Benchmark for RbH2PO2 (Pnma)

Volume. In the lab it is 16.05 Å³/atom (298 K, diffraction). Calculations give 15.94 Å³/atom with r2SCAN meta-GGA and 15.22 Å³/atom with r²SCAN+rVV10.